Calculated properties

Crystal	Space group	System	Functional	Remark	Result	experiment
Fe₃Al₅	P4/mmm	(110) surface plane, 6.2 Å slab	DFT-PBEsol	-	surface energy 2.12 J/m²	-
MgZnGa4Se6Te2	C2	-	DFT-PBEsol	-	hole mass (harmonic mean over directions) 0.289 m_e; energy of mixing from MgGa2Se3Te and ZnGa2Se3Te in the C2 structure 16.89 meV/atom	-
ZrTiSi	P4/nmm	-	DFT-PBEsol	-	volume 17.1 Å³ per atom	-
Rb₃KZn₂Sn₂	Pm	-	DFT (r2SCAN)	-	mean electron mass 0.93 electron masses	-
Co₃Si	Pm3̄m	-	PBEsol+DMFT	-	largest lasting moment of a d shell in the paramagnet 0.478 μB; largest instantaneous moment of a d shell 1.495 μB; mass enhancement of the quasiparticles 1.829	-
Mo₄BSi	P4/mcc	(101) surface plane, 3.7 Å slab	DFT-PBEsol	-	density of states within about 0.2 eV of the Fermi level 0.670 states/eV per atom	-
CsY2Br7	Cmmm	-	DFT-PBEsol	-	calculated band gap 2.77 eV	-
Ga₇P₂As₅	Cm	-	SOGGA	-	calculated widest gap near the Fermi level 0.782 eV; calculated gap between filled and empty levels 0.782 eV	-
double perovskite Ba₂CoWO₆	-	-	PET-OMat-S (machine-learned potential)	-	volume 13.9 Å³ per atom	volume = 13.33 Å³/atom (diffraction)
Cd₂OTe	I4̄2d	neutral Cd vacancy, 32 atoms per supercell, pure elements as reference	r²SCAN+D3(BJ)	-	defect formation energy 2.26 eV	-
La₃Pd₂Si₂N₃	I4/mmm	substitutional Ga impurity at the Si site, 1-in-10 replacement	MACE-MPA-0 (machine-learned potential)	-	substitution energy 0.94 eV	-
CaMgO₂ (calcium magnesium oxide)	-	(010)-oriented film, thickness of about 9 Å, with substitution of the outermost Mg by Cd	DFT-PBEsol	-	mean distance to the nearest neighbour 2.212 Å; height between the outermost atoms 7.060 Å; distance from a replaced site to the nearest atom of the rest of the film 2.228 Å	-
Cu₅Ge	R32	neutral Cu vacancy (next to 9 Cu and 3 Ge), Cu-rich environment, 24 atoms per supercell	DFT (r2SCAN)	doubtful	defect formation energy 0.52 eV	-
Ca2BiSbO6	R3	Pb substituting for Bi, 1 in 4	PET-OMat-S (machine-learned potential)	-	substitution energy 0.73 eV	-
Ba₂Nb₅O₉	P4/mmm	substitutional Na impurity at the Ba site, 1-in-4 replacement	PBEsol+DMFT	-	largest lasting moment of a d shell in the paramagnet 0.151 μB; largest instantaneous moment of a d shell 1.545 μB	-
NbNiGe	I4/mmm	(001) surface plane, 6.4 Å slab	DFT (r2SCAN)	-	surface energy 2.09 J/m²	-